formula  space group  case  functional  result  expt.
sodium hexafluoroindate (Na3InF6)  Fm-3m, cubic  at 20 GPa  HSE06@PBE  calculated band-gap energy 7.48 eV  -
AlAs2Ga2P  P3m1, trigonal  -  GGA-PBE  lattice parameter a 4.005 Å; c-axis lattice parameter 9.800 Å; calculated density 4.237 g/cm3; mean nearest-neighbour distance 2.432 Å; shortest As–neighbor distance in the first coordination shell 2.460 Å; longest As–neighbour distance in the first coordination sphere 2.484 Å  -
GaPb3  Fm-3m, cubic  -  PET-OMat-S (machine-learned potential)  volume per atom 29.6 Å3/atom  -
GeSi  P-3m1, trigonal  +1.2% isotropic strain within the (0001) plane  GGA-PBEsol  energy relative to the unstrained structure 3.780 meV per atom; direction-averaged in-plane stress σip (positive for tension) 2.324 GPa  -
MoN2Zr  P-6m2, hexagonal  -  r²SCAN  formation energy -1.03 eV/atom  -
BeLa2Sb2Te  P-6m2, hexagonal  at 1.5 GPa  GGA-PBE  electron band mass 0.53 m_0  -
α-quartz silica  P3221, trigonal  -1.2% isotropic strain within the (0001) plane  GGA-PBE  calculated minimum direct energy gap 6.011 eV  unstrained SiO2 (P42/mnm): optical gap 8.75 eV (single crystal, 290 K, optical absorption threshold)
clinopyroxene magnesium metagermanate  C2/c, monoclinic  [001] axis strained uniaxially by +3.6%  rigid-ion Morse (force field)  volume per atom 12.4 Å3/atom  unstrained MgGeO3 (C2/c): volume 10.88 Å³/atom (293 K, diffraction)